Ba3Ru2O7 in I4/mmm, tetragonal
functional: MACE-MPA-0 (machine-learned potential)
energy of formation: -2.03 eV per atom

Mo4AsP7 in P1, triclinic
functional: r2SCAN
energy of formation: -0.52 eV per atom

PdNiPtSi2 in Pmc2_1, orthorhombic
functional: PBEsol
energy of formation: -0.57 eV per atom

HfPd5In4 in P4/mmm
functional: r²SCAN+D3(BJ)-ATM+SOC
remark: doubtful: it includes the strain energy of another functional's geometry
energy of formation: -0.61 eV per atom

LaCe3Ni4Bi4 in P-43m, cubic
functional: PBEsol
energy of formation: -0.61 eV per atom

Ti2MnSe6 in C2/m, monoclinic
functional: HSE06
remark: doubtful: it includes the strain energy of another functional's geometry
energy of formation: -1.01 eV per atom

Au4Sn2Bi3 in C2/m, monoclinic
functional: PET-OMat-S (machine-learned potential)
remark: doubtful: it relaxed to a cell whose proportions differ from the given one's by over 8%
energy of formation: -0.06 eV per atom

MgHgTe2 in C2/c, monoclinic
functional: PBEsol
energy of formation: -0.42 eV per atom

Y7LuC3N in R3m
functional: r²SCAN+SOC
remark: doubtful: it includes the strain energy of another functional's geometry
energy of formation: -0.68 eV per atom

TaVSi in Pnma, orthorhombic
functional: r2SCAN
energy of formation: -0.68 eV per atom

Bi3CuSiSe7 in P6_3, hexagonal
functional: MS-B86bl
remark: doubtful: it includes the strain energy of another functional's geometry
energy of formation: -0.25 eV per atom

Rb5Cl4I in C2/m, monoclinic
functional: r2SCAN
energy of formation: -2.13 eV per atom

Ta3Nb2VAs3P3 in C2, monoclinic
functional: LDA
remark: doubtful: it includes the strain energy of another functional's geometry
energy of formation: -0.81 eV per atom

Ni6AgBi in P4/mmm, tetragonal
functional: PBEsol
energy of formation: 0.18 eV per atom

Mn2Co3Ni3 in P4mm, tetragonal
functional: rev-vdW-DF2
remark: doubtful: it includes the strain energy of another functional's geometry
energy of formation: -0.01 eV per atom

Ra2AsI in R-3m
functional: r2SCAN
energy of formation: -1.69 eV per atom

Ti3Fe5RuSi2Ge in Cm, monoclinic
functional: WC
remark: doubtful: it includes the strain energy of another functional's geometry
energy of formation: -0.68 eV per atom

SrIrCuZn in R3m, rhombohedral
functional: mBEEF
remark: doubtful: it includes the strain energy of another functional's geometry
energy of formation: -0.22 eV per atom

Cs2AgCoCl6 in P-3m1, trigonal
functional: SevenNet-l3i5+D3(BJ) (machine-learned potential)
energy of formation: -1.26 eV per atom

Bi5SbS4Te5 in Cm, monoclinic, 2D sheet, thickness 1 layer
functional: r2SCAN
remark: doubtful: it includes the strain energy of another functional's geometry
energy of formation: -0.24 eV per atom

Rb2KAt3 in P-3m1, trigonal
functional: HSE06
energy of formation: -1.74 eV per atom

ZrNbNiP in P21/m
functional: LDA
remark: doubtful: it includes the strain energy of another functional's geometry
energy of formation: -0.93 eV per atom

ZrVSe4 in P2/m, monoclinic
functional: rVV10
energy of formation: -0.93 eV per atom

Nb4Mo3WB4 in Cm, monoclinic
functional: PET-MAD-S 1.6 (machine-learned potential)
energy of formation: -0.56 eV per atom

Mg3Y3CuGe2 in P-62m, hexagonal
functional: r2SCAN
energy of formation: -0.66 eV per atom

CdHg4S2Se3 in Imm2, orthorhombic
functional: r²SCAN+D3(BJ)+SOC
remark: doubtful: it includes the strain energy of another functional's geometry
energy of formation: -0.36 eV per atom

La2PtGa in P2_1/m, monoclinic
functional: OFR2
remark: doubtful: it includes the strain energy of another functional's geometry
energy of formation: -0.89 eV per atom

Hg3ZnTe4 in I-42m, tetragonal
functional: HSE06
remark: doubtful: it includes the strain energy of another functional's geometry
energy of formation: -0.36 eV per atom

Hf2Ga2Al in Fdd2
functional: r2SCAN
energy of formation: -0.57 eV per atom

Mg3Sc3Pd2Au in P-62m, hexagonal
functional: PET-OMat-S (machine-learned potential)
energy of formation: -0.61 eV per atom

La2Sb in Pnma, orthorhombic
functional: LDA
remark: doubtful: it includes the strain energy of another functional's geometry
energy of formation: -0.86 eV per atom
measured: La2Sb (I4/mmm): formation enthalpy = -293.8 kJ/mol (300 K, direct-reaction isoperibol calorimetry)

NiAgCu2Al6 in Cm, monoclinic
functional: HSE06
remark: doubtful: it includes the strain energy of another functional's geometry
energy of formation: -0.25 eV per atom